Calculated properties

Calculations on ilmenite NaBiO3 (R-3) with DFT-r2SCAN yield an average volume per atom of 14.3 Å^3/atom. Measurements on NaBiO3 (R-3) find a volume of 14.31 Å³/atom (diffraction).